First-principles data

Within optB86b-vdW, Ir4Ru5Nb3 (Pmmm) is found to have a cell volume per atom of 14.7 Å^3/atom.
Within vdW-DF-C09, Ti2Ir2Co2CdGa (P-4m2) is found to have a calculated band gap of 0.00 eV.
Within r²SCAN, PtCoFe2La2B4 (C222) (uniaxial strain ∥ [001]: +0.75%) is found to have a lattice constant a of 5.247 Å, a b-axis length of 10.19 Å, a lattice constant c of 5.294 Å, a crystallographic density Dx of 8.058 g/cm³, an average distance from each atom to its closest neighbor of 2.205 Å and a distance from boron to the closest atom in its first coordination shell of 1.939 Å.
Within r²SCAN, Co3Hf3GeSi2 (P-6) (at the lattice parameters of Ti3Co3GeSi2) is found to have a calculated band gap of 0.00 eV.
rutile NiF2 was studied in PBEsol+U (remark: not the ground state), where its cell volume per atom equals 11.2 Å^3/atom. Experimentally, it has a volume of 11.12 Å³/atom (diffraction).
Within DD-RSH-CAM, TaBiBa2O6 (R-3) (pressure: 6 GPa) is found to have a strong-absorption onset (α = 10 μm⁻¹) of 4.638 eV, a reflectance at 589 nm of 13.95 %, an index of refraction n for 589 nm light of 2.192, a k at 589 nm of 0.000, an index of refraction n for 193 nm light of 3.048 and a k at 193 nm of 0.818.
Within r²SCAN, Sr2Ta2O7 (Cmc21) (+1.5% uniaxial strain along [010]) (remark: doubtful) is found to have a hole conductivity effective mass (directional harmonic mean) of 1.966 m_0.
ZnSnS2 (P-3m1) was studied in PET-OMat-S (machine-learned potential) (remark: without LO-TO splitting), where its highest phonon wavenumber at q = 0 (without LO–TO splitting) equals 236 cm^-1.